Simulation summary

Task: estimate the LDA result for Na2LiTlI4 [Cmmm] (-0.5% (010) biaxial strain).
Answer: theoretical smallest valence-to-conduction band gap at the same k-point 3.025 eV

Task: estimate the GGA-PBEsol result for AuAgCl6 [R-3].
Answer: theoretical smallest valence-to-conduction band gap at the same k-point 0.398 eV

Task: estimate the PBEsol0 result for K6O2S [P-31m].
Answer: theoretical smallest valence-to-conduction band gap at the same k-point 2.756 eV

Q: What does GGA-PBEsol give for CdSiBr6 [R-3]?
A: The theoretical smallest valence-to-conduction band gap at the same k-point is 1.197 eV.

Q: What does TASK give for KGeAs [P6_3mc] (fixed KGeP cell)?
A: The theoretical smallest valence-to-conduction band gap at the same k-point is 2.231 eV.

Q: What does ωB97X give for C2Br4S2 [P2_1/c] (fixed C2Cl4S2 cell)?
A: The theoretical smallest valence-to-conduction band gap at the same k-point is 8.616 eV.

Task: estimate the LDA result for Ca2InSbO6 [C2/m] (-0.8% (100) biaxial strain).
Answer: theoretical smallest valence-to-conduction band gap at the same k-point 2.494 eV
Experimentally, unstrained Ca2InSbO6 (P21/c) has a band gap of 4.5 eV (powder, diffuse reflectance).

Q: What does MS0 give for POFCl2 [P21/c] (at 6 GPa)?
A: The theoretical smallest valence-to-conduction band gap at the same k-point is 6.403 eV.

Q: What does r2SCAN+D4 give for ordered Mg0.8Zn0.2S0.4Se0.6 [Imm2] (+1.5% (001) biaxial strain)?
A: The theoretical smallest valence-to-conduction band gap at the same k-point is 3.219 eV.

Task: estimate the HSE result for MgO (magnesia) (uniaxial [111] strain of +1.5%).
Answer: theoretical smallest valence-to-conduction band gap at the same k-point 6.401 eV, strain energy 2.409 meV per atom and applied uniaxial stress (σ > 0 for tension) 5.385 GPa
When unstrained MgO (Fm-3m) is measured, the band gap is 7.77 eV.

Q: What does DD-PBE0 give for BSH [P2_1/m]?
A: The theoretical smallest valence-to-conduction band gap at the same k-point is 5.356 eV.

Task: estimate the HISS result for K2GaF5 [P4/mmm].
Answer: theoretical smallest valence-to-conduction band gap at the same k-point 9.227 eV